[DFT-r2SCAN] rhombohedral Laves phase Sm₂Rh₃Ga: ρ_calc = 10.35 g/cc, E_hull (compound itself excluded from the hull) = -37 meV/atom, electronic DOS g(E_F) = 0.40 per eV per atom
[the study of doping limits (r2SCAN+rVV10, against HSE06's band edges)] LiZnCl₃ (Cmc2₁): n-type pinning energy below the CBM = 1.75 eV, p-type doping limit above the VBM = 0.83 eV
[DFT-r2SCAN] Lu₅C₂Cl₉ (P1̄): ρ_calc = 5.89 g/cc, E_hull (compound itself excluded from the hull) = 134 meV/atom, cohesive energy = 5.04 eV per atom
[the study of adsorption in HSE06+D4 (starting from r2SCAN's structures)] (1 0 0) Cs₂KZrOF₅ surface (I4mm) (remark: at this coverage): ΔE_H* (HSE06+D4) = 1.35 eV
[r2SCAN+rVV10] HoClF₂ (P4₂/mnm) (remark: 4f moments left out): total magnetic moment per atom = 0.0 μB per atom
[DFT-r2SCAN] Li₂HfWO₆ (R3): elastic shear modulus = 87 GPa, Young's modulus = 213 GPa
[DFT-r2SCAN] ZnIn₂SnO₆ (R3): total magnetic moment per atom = 0.0 μB per atom
[r2SCANh] PbMg₁₅Ta₈N₂₄ (P1): calculated SOC-corrected band gap = 2.61 eV, ρ_calc = 6.06 g/cc, E_hull (compound itself excluded from the hull) = 103 meV/atom
[the study of a defect (r2SCAN, against HSE06's band edges, with one trapped carrier's self-interaction removed)] bixbyite indium oxide, Zn on the In site (ZnIn): formation energy of the defect with the Fermi level at mid-gap, under growth conditions that favour it = 1.90 eV
[DFT-r2SCAN] lithium zirconium nitride (Li₂ZrN₂) (P3̄m1), (0001) surface plane: IP = 2.4 eV
[r2SCAN+rVV10] (1 1 0) CsAlTe₃ surface (P2₁/c): IP = 4.5 eV
[a search for surface states (r2SCAN)] Mg₄Mo₂O₉ (P3̄c1) (remark: the crystal distorts in a learned potential): calculated portion of the bandgap spanned by surface states = 0.11 eV, calculated in-gap extent of occupied surface states above the bulk VBM = 0.00 eV, calculated extension of empty surface states into the gap from the conduction band edge = 0.11 eV
[DFT-r2SCAN] (1 0 2) MgHf₂N₃ surface (Pnma): surface energy = 1.7 J m-2
[r2SCAN+rVV10] ordered Zr₀.₅Ti₀.₅Te₂ (P2/m): elastic shear modulus = 20 GPa, Young's modulus = 49 GPa
[DFT-r2SCAN] LiMgPt2Al2 (P-3m1): volume = 15 Å³ per atom
[DFT-HSE06] BaTi2Nb2O6 (P4/mmm): total magnetic moment per atom = 0.0 μB per atom
[r2SCAN (on a learned potential's structures, which DFT didn't relax again where its forces were small, with any size correction from that potential's own relaxations)] Sm₂MnRhO₆ (P1̄), ion: Cu, by: interstitial, directions: 1 (remark: here with no correction for the supercell's size): lowest energy barrier for long-range migration of interstitial Cu = 1.201 eV
[DFT-HSE06] gamma-lithium metaborate: calculated minimum vertical gap between the valence and conduction bands = 9.29 eV [measured: LiBO2 (P21/c): optical gap = 7.56 eV (vacuum-UV transmission cutoff)]
[DFT-r2SCAN] Sr3Pt4In4 (Immm): bulk modulus B_0 = 79 GPa
[band alignment in G0W0 (on r2SCAN's bands)] (0 1 0) KSbCl₄ surface (P2/c): G0W0 ionization potential = 8.25 eV, EA (G0W0, most stable surface) = 2.98 eV
[r2SCAN+rVV10] HgZn4Se5 (R3m): bulk modulus B_0 = 64 GPa
[r2SCAN+rVV10, against HSE06's band edges] Al4Sb3As (P-43m), Mg on Al's site: acceptor level position above E_v = 0.12 eV, ionization energy of the deepest defect level, measured from the nearer band edge = 0.12 eV
[DFT-r2SCAN] calcium nitride bromide (Ca₂NBr) (R3̄m), (101̄4) surface plane: IP = 3.8 eV
[DFT-HSE06] Li2TcCl6 (R-3): calculated bandgap energy = 3.2 eV